{"formula": "AlB2-type YB2", "sg": "P6/mmm", "observed": "volume = 12.12 Å³/atom (diffraction)", "xc": "AM05", "cell volume per atom [Å3/atom]": 11.8}
{"formula": "Co₃UScGe", "sg": "P6₃mc", "xc": "DFT-r2SCAN", "cell volume per atom [Å3/atom]": 14.1}
{"formula": "GaRu₃", "sg": "P6₃/mmc", "xc": "DFT (LDA)", "cell volume per atom [Å3/atom]": 13.3}
{"formula": "W₂O₃IBr₃", "sg": "Cm", "xc": "r²SCAN+rVV10", "cell volume per atom [Å3/atom]": 23.5}